r²SCAN0 predicts that FeVO4 (Cmcm, no. 63) (shear strain of +2.25% between the [001] and [010] directions) (remark: not the ground state) has a maximum spin magnetic moment on a single atom of 4.312 Bohr magnetons. In experiments on unstrained FeVO4 (P-1), the ordered moment is 4.51 μB (for Fe, the largest of three sites, along the ellipse's major axis, at 2 K, by neutron diffraction).

PBE+U predicts that Eu2Cd2SiP (Pmmn, no. 59) has a maximum spin magnetic moment on a single atom of 6.780 Bohr magnetons.

DFT (PBE) predicts that W2MnGa12 (Cm, no. 8) has a maximum spin magnetic moment on a single atom of 0.000 Bohr magnetons.

PBE+U gives Ba2ScMn3O8 (P4/mmm, no. 123) a maximum spin magnetic moment on a single atom of 4.120 Bohr magnetons.

PBE0 gives LaBi2FeO6 (R3, no. 146) (at a pressure of 20 GPa) a maximum spin magnetic moment on a single atom of 4.157 Bohr magnetons.

DFT (PBE) gives MgZn2-type Mo2Ni3Si a maximum spin magnetic moment on a single atom of 0.000 Bohr magnetons.

PBE+U predicts that NaNiTiF6 (P321, no. 150) has a maximum spin magnetic moment on a single atom of 1.840 Bohr magnetons.

PBE+U gives K2VGe3O9 (P63/m) a maximum spin magnetic moment on a single atom of 1.000 Bohr magnetons.

DFT (PBEsol) predicts that FeLa2BiO6 (R-3) has a maximum spin magnetic moment on a single atom of 3.749 Bohr magnetons.

r2SCAN meta-GGA gives GdAuIn (P-62m) (+4.5% shear strain between [11-20] and [0001]) a maximum spin magnetic moment on a single atom of 6.840 Bohr magnetons.

r2SCAN meta-GGA gives KNa6VO6 (R-3m, no. 166) a maximum spin magnetic moment on a single atom of 0.000 Bohr magnetons.

PBE+U gives MgFe5O8 (Imm2) a maximum spin magnetic moment on a single atom of 4.300 Bohr magnetons.

r2SCAN meta-GGA gives Rb2CrI6O18 (P-1) a maximum spin magnetic moment on a single atom of 2.100 Bohr magnetons.

r2SCAN meta-GGA gives Sr2RuMnO6 (I4/m) a maximum spin magnetic moment on a single atom of 3.600 Bohr magnetons.

HSE06 hybrid DFT gives a sheet of CrNbSe4 (-1.2% biaxial strain in its plane) (remark: doubtful: the run may have ended in a false, metastable or unconverged electronic or spin state) a maximum spin magnetic moment on a single atom of 2.979 Bohr magnetons.

DFT (PBE) gives Li2VCrO4 (C2/m, no. 12) (+3% axial strain in the [001] direction) a maximum spin magnetic moment on a single atom of 2.645 Bohr magnetons, an E(ε) − E(0) of 4.843 meV atom⁻¹ and a stress along the uniaxial loading direction (positive for tension) of 6.108 GPa.